DFT results

## orthorhombic silver chromate [#70]
HSE06 results
calculated E_gap: 1.56 eV
measured: Ag2CrO4 (orthorhombic, Pnma): band gap = 1.76 eV (powder, UV-vis diffuse reflectance)

## orthorhombic strontium metaborate [#60]
DD-r2SCANH with spin-orbit coupling results
calculated E_gap: 9.02 eV

## portlandite (calcium hydroxide)
an optimally tuned hybrid results
calculated E_gap: 8.19 eV

## CsBa2NbO5 [I4/mcm]
HSE06 results
calculated E_gap: 3.29 eV

## InTiSeBr5 [P2]
r2SCAN+rVV10 results
calculated E_gap: 1.06 eV

## Sr3In2O5Br2 [I4/mmm]
HSE06 results
calculated E_gap: 3.22 eV

## monoclinic Hg3Te2IBr [#12]
HSE06 results
calculated E_gap: 2.06 eV

## orthorhombic TlCaI3 [#63]
HSE06 results
calculated E_gap: 4.09 eV

## cubic perovskite cesium strontium chloride
GW (G0W0@r2SCAN) results
calculated E_gap: 8.25 eV

## orthorhombic Cs3LuAs2 [#49]
HSE06 results
calculated E_gap: 1.23 eV

## tetragonal Nb5AuSb2 [#115]
PBEsol results
calculated E_gap: 0.00 eV

## orthorhombic KNi4Se2 [#65]
PBE results
calculated E_gap: 0.00 eV